First-principles data

Zr3Pt4As4 [I-42m]
functional: DFT-PBEsol
E_form: -0.81 eV atom⁻¹

NbCo [Pnma, no. 62]
functional: DFT-HSE06
average volume per atom: 13.7 Å³ per atom

LiLa2RuO6 [P21/c], -1.2% biaxial strain in the (001) plane
functional: DFT-PBEsol
magnetic moment: 0.30 μ_B/atom

Ti6In2N [P-3m1, no. 164], under an applied pressure of 3 GPa
functional: DFT-HSE06
average volume per atom: 15.7 Å³ per atom

VAu2 [Cmcm, no. 63]
functional: DFT-PBEsol
lattice parameter b: 4.794 Å
c-axis lattice parameter: 4.794 Å
density: 15.15 g/cm³
mean nearest-neighbour distance: 2.764 Å
expt.: a = 8.482, b = 4.81, c = 4.684 Å (diffraction, on the paper's own axes)

β-MgMoO4 [C2/m], +4.5% uniaxial strain along [100]
functional: r2SCANh
theoretical direct band gap: 5.020 eV
expt.: MgMoO4 (C2/m): optical gap = 4.97 eV (the energy at which the edge's Urbach tails converge, from 100 to 500 K, by optical absorption, on a single crystal)

U2Hf [P6/mmm, no. 191]
functional: DFT-HSE06
minimum optical phonon frequency ω_min at the Γ point (imaginary modes negative): 97.43 cm^-1

C14H12F12I2N2 [P-1, no. 2]
functional: rVV10
remark: doubtful
directionally averaged hole effective mass (harmonic mean): 4.771 m_e

Mg3VAl9Si5 [P-62m, no. 189]
functional: DFT-PBE
average volume per atom: 17.4 Å³ per atom

CoPt7 [I4/mmm, no. 139], (001) biaxial strain, ε = +1.6%
functional: AM05
magnetic moment: 0.44 μ_B/atom

wurtzite cadmium monoxide, uniaxial [11-20] strain of +2%
functional: AM05
E(ε) − E(0): 0.806 meV/atom
longitudinal stress in uniaxial tension (+) or compression (−): 0.842 GPa

Pt2PdFe3 [P3m1, no. 156]
functional: rMS-RPBEl
magnetic moment: 1.65 μ_B/atom

tetragonal strontium iron molybdenum oxide [I4/mmm, no. 139]
functional: DFT-PBEsol
average volume per atom: 12.2 Å³ per atom
expt.: volume = 12.28 Å³/atom (diffraction)

CdSnSi2O7 [C2, no. 5]
functional: GW (G0W0 from HSE06)
strong optical absorption onset E_onset at 10 μm⁻¹: 7.386 eV
power reflection coefficient at 589 nm: 6.091 %
real part of the complex refractive index at 589 nm: 1.655
k at 589 nm: 0.000
real part of the complex refractive index at 193 nm: 1.862
k at 193 nm: 0.029

ThZrTiO6 [Cm, no. 8], uniaxial [100] strain of -1.6%
functional: DFT-HSE06
distance from thorium to the furthest atom in its first coordination sphere: 2.357 Å
avg. transverse strain εT: 0.561 %

Rb2PbF2I4 [I4/mmm, no. 139], fixed Cs2PbF2I4 cell
functional: DFT-HSE06
average electron effective mass: 0.49 m_e